First-principles data

CaCO₃ (calcium carbonate) (Pnma, orthorhombic)
functional: GGA-PBE
longest Ca bond length in the first coordination shell: 2.393 Å

Heusler AlMn₂V (Fm3̄m, cubic)
functional: GGA-PBE
remark: doubtful
near-Fermi-level density of states (DOS, window half-width ≈ 0.2 eV): 0.726 states/eV per atom
mean Fermi speed: 2.118 10⁵ m/s
spin polarization ratio near the Fermi energy: -96.04 %
largest on-site spin moment: 1.401 μ_B
measured: ordered moment = 1.5 μB (for Mn, give or take 0.3, by neutron diffraction)

Mo₂Si₆W (C222, orthorhombic), -3% uniaxial strain parallel to [010]
functional: GGA-PBEsol
energy relative to the unstrained structure: 16.64 meV per atom
uniaxial stress (+ tensile, − compressive): -13.80 GPa

GePb₂Se₃ (P3̄m1, trigonal)
functional: MACE-MPA-0 (machine-learned potential)
shear modulus (VRH average): 23.39 GPa
isotropic Young's modulus in the Voigt–Reuss–Hill (VRH) scheme: 60.53 GPa
c11: 77.44 GPa
c12: 27.53 GPa
c13: 39.99 GPa
c33: 70.41 GPa

OsTi (Pm3̄m, cubic), using the HfOs cell parameters
functional: GGA-PBEsol
remark: without LO-TO splitting
highest phonon wavenumber at q = 0 (without LO–TO splitting): 144 cm-1

NbWCN (Pmm2)
functional: SevenNet-l3i5 (machine-learned potential)
volume: 10.8 A^3/atom

SnSi4C3Ge2 (R3m)
functional: optB88-vdW
volume: 15.6 A^3/atom

Sr2ZrTiO6 (P4/mmm), at 10 GPa
functional: rigid-ion Morse (force field)
volume: 12.6 A^3/atom

Cs₂F₂H₂Mg (I4/mmm, tetragonal), +1.5% uniaxial strain parallel to [001]
functional: GGA-PBEsol
energy relative to the unstrained structure: 0.185 meV per atom
uniaxial stress (+ tensile, − compressive): 0.422 GPa

Al₂Mn (Fm3̄m, cubic)
functional: PET-OMat-S (machine-learned potential)
shear modulus (VRH average): 42.10 GPa
isotropic Young's modulus in the Voigt–Reuss–Hill (VRH) scheme: 108.8 GPa
c11: 126.0 GPa
c12: 68.14 GPa
c44: 54.18 GPa
Hill-averaged Poisson ratio: 0.292

AlGaN₂ (R3m, rhombohedral)
functional: SevenNet-0 (machine-learned potential)
volume: 11.2 A^3/atom

Sc2CoZn4Pb4 (Pmm2)
functional: GGA-PBE
enthalpy of formation: -0.07 eV atom⁻¹

Sr2NbTiO6 (P4/mmm), -1.5% biaxial strain in the (110) plane
functional: PET-OMAD-S (machine-learned potential)
volume: 12.2 A^3/atom

BaGa₂O₆Sn (R32, rhombohedral)
functional: GGA-PBEsol
volume: 11.8 A^3/atom

I₂Se₁₆Ta₃V (F222, orthorhombic)
functional: GGA-PBEsol
mass density: 6.238 g/cm³
mean distance to the closest neighbouring atom: 2.509 Å
length of lattice vector a: 12.66 Å
b lattice parameter: 13.31 Å
c-axis lattice parameter: 13.34 Å
mean V-site bond distance (CN = 8): 2.565 Å

AlAsS₂Se₂ (P4̄, tetragonal), +2% uniaxial strain parallel to [110]
functional: PET-OMat-S+D3(BJ) (machine-learned potential)
energy relative to the unstrained structure: 0.230 meV per atom
uniaxial stress (+ tensile, − compressive): 0.152 GPa

VC (vanadium(IV) carbide) (P6̄m2, hexagonal), -1% biaxial strain parallel to (0001)
functional: WC
remark: without LO-TO splitting
highest phonon wavenumber at q = 0 (without LO–TO splitting): 555 cm-1

TlGaTeSe (Amm2)
functional: GGA-PBEsol
volume: 27.5 A^3/atom

zinc blende cadmium monosulfide, +1.5% biaxial strain parallel to (111)
functional: GW (G0W0 from PBE)
calculated E_gap: 1.66 eV
measured: unstrained CdS (sphalerite, F-43m): band gap = 2.4 eV

Ag2I3 (R-3c)
functional: GGA-PBE
volume: 32.9 A^3/atom

Al₂O₃ (aluminum(III) oxide) (R3m, rhombohedral)
functional: LAK
remark: doubtful: it includes the strain energy of another functional's geometry
enthalpy of formation: -3.24 eV atom⁻¹
measured: Al2O3 (corundum, R-3c): formation enthalpy = -1675.7 kJ/mol (single crystal, 298.15 K, combustion calorimetry)

F₂NiO₂Tl (P2₁/m, monoclinic)
functional: PBE+U
length of lattice vector a: 5.886 Å
b lattice parameter: 3.769 Å
c-axis lattice parameter: 6.851 Å
conventional unit-cell parameter β: 103.6 degrees

beta-Si3N4 (P63/m), +1.5% uniaxial strain along [0001], other dimensions held
functional: GGA-PBEsol
remark: doubtful
energy relative to the unstrained structure: 3.708 meV per atom

Te (tellurium) (Pm3̄m, cubic), -1.5% biaxial strain parallel to (110)
functional: MS2
near-Fermi-level density of states (DOS, window half-width ≈ 0.2 eV): 0.542 states/eV per atom
mean in-plane normal stress in the tension-positive convention: -1.008 GPa